| Compound | Space group | System | Functional | Result | experiment |
|---|---|---|---|---|---|
| In2SnO5 | Cmcm | - | DD-RSH-CAM+SOC | calculated minimum direct band gap 4.413 eV | - |
| MoAlSb | I4mm | - | HSE06 | N(E) within ~0.2 eV of E_F 0.051 states/eV per atom | - |
| 2H-molybdenum ditelluride | P63/mmc, No. 194 | ε_[11-20] = +2%, uniaxial | rev-vdW-DF2 | lowest optical phonon frequency at Γ (imaginary shown as negative) 24.13 1/cm; average lattice thermal conductivity at 300 K 15.59 W/(m K); lattice contribution to the thermal conductivity normal to the c axis at 300 K 22.25 W/(m K); average κ_L at 300 K (isotopically pure) 16.57 W/(m K) | unstrained MoTe2 (P63/mmc): thermal conductivity = 2.5 W/(m K) (single crystal, along c, 300 K, TDTR), thermal conductivity = 19 W/(m K) (single crystal, in the basal plane, 300 K, beam-offset TDTR) |
| trigonal SrMg2F6 | P-31m, No. 162 | - | r2SCAN | effective mass of electrons 0.54 m_0 | - |
| VZrPtS6 | P3m1 | on the lattice of HfZrPtS6 | PBEsol+DMFT | largest persistent d-electron local moment in the paramagnet 1.256 μ_B; maximum instantaneous local moment of a d shell 2.020 μ_B; m*/m_band 2.206 | - |
| orthorhombic GaAlPSb | Pmc21, No. 26 | - | PBEsol | polycrystalline transverse sound velocity 2.922 km/s; Debye temperature (elastic) 334.4 K | - |
| rhombohedral SrNiCuZn | R3m, No. 160 | - | LDA | N(E) within ~0.2 eV of E_F 0.497 states/eV per atom; ⟨v_F⟩ 5.045 10⁵ m/s | - |
| orthorhombic RbH2I | Pmmn, No. 59 | constrained to the CsH2I lattice | PBEsol | calculated energy gap 4.3 eV | - |